formula, symmetry, case, theory, result, lab value
PdAl2, Fm-3m, -, PBEsol with the coupling to phonons, linear specific heat coefficient 3.77 mJ/(mol K²), -
VMo11, Immm, -, DFT-r2SCAN, density 9.92 g/cm3; energy above the lowest-energy combination of other phases 1 meV atom⁻¹; cohesive energy (E_coh) 5.59 eV/atom; D(E_F) 0.54 per eV per atom, -
β-silver sulfide bromide, -, -, r2SCAN+rVV10, volume per atom 22.6 Å³/atom, -
AgCuO2, C2/m, -, DFT-r2SCAN, enthalpy of formation -0.48 eV/atom, -
BaMo6S8, R-3, -, DFT-PBEsol, volume per atom 18.8 Å³/atom, "volume 19.54 Å³/atom (177 K, diffraction)"
CuScOS, P4/nmm, -, DFT-r2SCAN, ε_∞ 7.75; lowest optical phonon frequency 31 cm^-1; highest phonon frequency at Γ with the non-analytical term correction 635 cm^-1, -
Sn3IrPO4, R3, -, DFT-HSE06, computed min. direct gap 2.00 eV, -
Li2BaMg2Si2, R-3m, -, r2SCAN+rVV10, magnetization M 0.00 μB/atom, -
sodium zinc arsenate (NaZnAsO4), I-4, -, "PBEsol, for one domain at 0 K", magnitude of the longitudinal piezoelectric coefficient d_33 along c 0.0 pC/N, -
LuAgSe2, R3m, -, "at 0 K, r2SCAN+rVV10", largest component of the clamped Pockels tensor 2.79 pm/V; clamped (n³r)_max 53.7 pm/V; maximum ratio of clamped n³r to the dielectric constant in the field direction 3.88 pm/V, -
lithium hexafluoroniobate (LiNbF6), R-3, -, r2SCAN+D4, density 3.45 g/cm3; energy above the lowest-energy combination of other phases -83 meV atom⁻¹, -
CH3NH3SnI3, R3m, -, HSE06 with spin-orbit coupling, HSE06 single-axis weight of the spin polarisation at the bottom of the conduction band 50 %; CBM spin splitting (HSE06) 4 meV; CBM split-off energy calculated with HSE06 0.488 eV; energy gap E_g from the HSE06 hybrid functional with spin–orbit interaction 0.43 eV; proportion of spin along one axis at the top of the valence band (HSE06 functional) 50 %; VB-edge spin splitting Δ_v from HSE06 0.000 meV, -
DyOBr, P4/nmm, -, "r2SCAN, of the electrons alone, at long wavelengths", double refraction 0.152; refractive index n 1.981, -
Zr4C3O, Pm-3m, -, DFT-r2SCAN, r2SCAN resistivity of a square wire of width 8 nm at 300 K 34.6 uOhm cm, -
ScZrPS, P4/mmm, -, PBEsol with the coupling to phonons, linear specific heat coefficient 7.39 mJ/(mol K²), -
Lu6YOs3, P4/mmm, -, DFT-r2SCAN, enthalpy of formation -0.29 eV/atom, -
Mg2VN3, Cmc21, -, DFT-r2SCAN, fastest elastic wave speed in any crystal direction 8.79 km s⁻¹, -
KAlSn, P63/mmc, -, DFT-r2SCAN, enthalpy of formation -0.20 eV/atom, -
bismuth niobate (BiNbO4), C2/c, -, DFT-r2SCAN, average LO phonon energy 60 meV, -
La4Sn3Sb8, Amm2, -, r2SCAN+rVV10, enthalpy of formation -0.85 eV/atom, -
Li2In3, P-3m1, -, DFT-r2SCAN, volume per atom 21.2 Å³/atom, -
SrSn3Sb4, Pm-3m, "wavelength: 633, thickness: 10", "PBE, for the best-conducting or the mean polarisation", lowest plasmon excitation energy (polarization-averaged or polarized along the best-conducting direction) 13.90 eV, -
phosphorus oxynitride (PON), Pnma, -, "PBEsol, of the electrons alone, at long wavelengths", refractive index n 1.685; double refraction 0.270, -
LuPt2Au, P4/mmm, -, DFT-r2SCAN, enthalpy of formation -1.01 eV/atom, -
Hf8TiSi7O32, I-42m, -, DFT-HSE06, computed E_gap 6.12 eV, -
LiLaO2, R-3m, -, r2SCAN+U, lithium-7 quadrupolar coupling 0.723 MHz, -
C4H7N5, Cm, -, HSE06+D3, enthalpy of formation -0.17 eV/atom, -
MgZrF6, Fm-3m, -, "r2SCAN, of the electrons alone, at long wavelengths", refractive index n 1.400; double refraction 0.000, -
Tl2MgSe2, P-3m1, -, DFT-r2SCAN, magnetization M 0.00 μB/atom, -
KMg4BiAs2, P4/mmm, -, "r2SCAN, of the electrons alone", refractive index n 2.716; double refraction 0.368, -
LiOsAl2, Fm-3m, -, DFT-r2SCAN, density 7.69 g/cm3; energy above the lowest-energy combination of other phases 53 meV atom⁻¹; cohesive energy (E_coh) 4.64 eV/atom; D(E_F) 0.35 per eV per atom, -
HgSi2O4, Imma, -, DFT-PBE, electron band mass 0.72 m₀, -